DFT results

According to r²SCAN, Sc2Au3Al in P-3m1 has an atomic volume of 18.2 A^3/atom.

At the r²SCAN level, CuAgZn5 in P4/mmm shows an atomic volume of 15.0 A^3/atom.

According to r2SCAN+rVV10, Nd7S6Cl9 in P2/c has an atomic volume of 25.4 A^3/atom. Experiment gives it a volume of 25.11 Å³/atom (diffraction).

At the r²SCAN level, YMoRu in Imma shows an atomic volume of 18.6 A^3/atom.

According to r²SCAN, Zr3Pd in Cmcm has an atomic volume of 21.2 A^3/atom.

At the r²SCAN level, ZrPdPtAl in F-43m shows an atomic volume of 16.6 A^3/atom.

According to r²SCAN, Ba2MgGa3 in Imm2 has an atomic volume of 30.3 A^3/atom.

At the r2SCAN+U level, Rb3CaNi2F9 in P-3m1 shows an atomic volume of 14.7 A^3/atom.

At the r²SCAN level, Hf2TaCo in P4/mmm shows an atomic volume of 18.0 A^3/atom.

At the r2SCAN+rVV10 level, C4H14Cl4N2Pd in P2_1/c shows an atomic volume of 10.2 A^3/atom. Experiment gives it a volume of 10.59 Å³/atom (293 K, diffraction).

According to r2SCAN+U, CrRhO4 in I4_1md has an atomic volume of 10.0 A^3/atom.

According to r2SCAN+rVV10, C10H16N2O8Pd in P1 has an atomic volume of 8.3 A^3/atom. Experiment gives it a volume of 8.65 Å³/atom (200 K, diffraction).

At the r²SCAN level, Sr2Au5Si3 in Ibam shows an atomic volume of 20.7 A^3/atom.

At the r²SCAN level, In2Ga3Sn in C2/c shows an atomic volume of 22.7 A^3/atom.

According to r2SCAN+rVV10, RbErP2Se7 in C2 has an atomic volume of 30.0 A^3/atom.

According to r²SCAN, Co14NiPd in Amm2 has an atomic volume of 10.9 A^3/atom.